Calculated properties

Formula  Symmetry  Case  Theory  Remark  Result  experiment
InGaP2  Cm  -  DFT-PBE  -  E_f -0.29 eV/atom  -
zinc metasilicate  Cm, monoclinic  -  MACE-MPA-0 (machine-learned potential)  doubtful: it relaxed to a cell whose proportions differ from the given one's by over 8%  E_f -2.12 eV/atom  ZnSiO3 (phase not stated): formation enthalpy -1260 kJ/mol, or -2.612 eV/atom (298 K)
L1₁-ordered CuPt  -  +1% strain applied along the [0001] axis  MEAM (force field)  -  atomic volume 13.9 Å3/atom  -
tetragonal copper(I) iodide  -  +2% [110] uniaxial strain, lateral dimensions fixed  PBE+D3(BJ)  -  average distance from each atom to its closest neighbor 2.664 Å; smallest first-neighbour distance of iodine 2.664 Å; distance from I to its farthest first-shell neighbor 2.664 Å  -
tetragonal SiS2  I-42d  -1.5% uniaxial strain along [100]  DFT-PBE  -  atomic volume 22.7 Å3/atom  unstrained SiS2 (I-42d): volume 21.34 Å³/atom (diffraction)
β-cobalt  -  -  DFT (LDA)  -  compression modulus 259 GPa  bulk modulus 182 GPa (300 K)
ordered Hf0.75Ti0.25C  Cmmm, orthorhombic  strained +1.5% in shear between [010] and [100]  DFT-PBE  -  mean density of states in a window of roughly ±0.2 eV centred on E_F 0.145 states/eV per atom; E_strain 1.414 meV atom⁻¹; shear stress 2.498 GPa  -
AlBN2  P3m1, trigonal  at a pressure of 8 GPa  DFT-PBEsol  -  minimum optical phonon frequency ω_min at the Γ point (imaginary modes negative) 300.2 1/cm; one-third of the trace of the high-frequency dielectric tensor 4.904  -